GaInN2 (space group R-3m, #166)
functional: HSE06 hybrid DFT
volume: 10.9 Å³/atom

brookite TiO2, +0.75% uniaxial strain along [100]
functional: GFN1-xTB (tight binding)
volume: 9.6 Å³/atom
expt.: unstrained TiO2 (Pbca): volume = 10.72 Å³/atom (diffraction)